CoMnSeTe [P3m1], under uniaxial strain of +1% in the [0001] direction / PBEsol / volume 17 Å³ per atom
Sb2Zn3 [Pn-3m] / LDA / volume 24 Å³ per atom
GaLiO4Si [C2/m] / PBEsol / volume 9 Å³ per atom [measured: GaLiO4Si (R3): volume = 11.64 Å³/atom (diffraction)]
GeNi4Si3 [Pm], +0.8% biaxial strain parallel to (001) / GFN1-xTB (tight binding) (remark: doubtful: it relaxed to a cell whose proportions differ from the given one's by over 8%) / volume 14 Å³ per atom
GeHfO6Sr2 [Fm-3m] / r2SCAN / volume 12 Å³ per atom
Co5Cu2Ni [P4/mmm] / EAM (force field) / volume 11 Å³ per atom
N2TaV [P4/mmm] / PBEsol (remark: not the ground state; doubtful) / volume 10 Å³ per atom
InAl3O6 [Cm] / MACE-MPA-0 (machine-learned potential) / volume 11 Å³ per atom
Si2GeSn [Pmm2], +2% uniaxial strain along [001] / PET-OMAD-S (machine-learned potential) / volume 24 Å³ per atom
GeNi2Si [Pmc21], under uniaxial strain of -1.5% in the [100] direction / MACE-MPA-0 (machine-learned potential) / volume 13 Å³ per atom
Nb2Ni8TaTi [R3m] / r2SCAN / volume 13 Å³ per atom
AsC2ClCo4 [P-6m2], pressurized to 4 GPa / PBEsol / volume 10 Å³ per atom
yavapaiite-type BaGeP2O8 [C2/m] / PBEsol / volume 13 Å³ per atom [measured: volume = 12.95 Å³/atom (293 K, diffraction)]
Ge5N8Si [R-3m] / PET-MAD-S 1.6 (machine-learned potential) / volume 10 Å³ per atom
MgO6Zn5 [P-3m1], under uniaxial strain of -1% in the [11-20] direction / WC / volume 10 Å³ per atom
GeO8Si3 [P2/m], under uniaxial strain of +1% in the [100] direction / PBEsol / volume 8 Å³ per atom
Ni3In2Sb2 [C2/m] / PET-OMAD-S (machine-learned potential) / volume 18 Å³ per atom
MgO2Sn [Pm], pressurized to 1.5 GPa / rev-vdW-DF2 / volume 16 Å³ per atom
CdCoLa4 [F-43m] / PBE / volume 29 Å³ per atom
GaInSSe [P3m1], +2.4% biaxial strain parallel to (0001) / LDA / volume 25 Å³ per atom
Pb3Se2Te [C2/m] / LDA / volume 29 Å³ per atom
HfS2 [P63/mmc] / r²SCAN+rVV10 / volume 22 Å³ per atom
AlIn [P4/mmm] / PET-OMAD-S (machine-learned potential) / volume 21 Å³ per atom
Nb2O5 [Pmmn] / MACE-MPA-0+D3(BJ) (machine-learned potential) / volume 14 Å³ per atom [measured: Nb2O5 (C2/c): volume = 11.91 Å³/atom (diffraction)]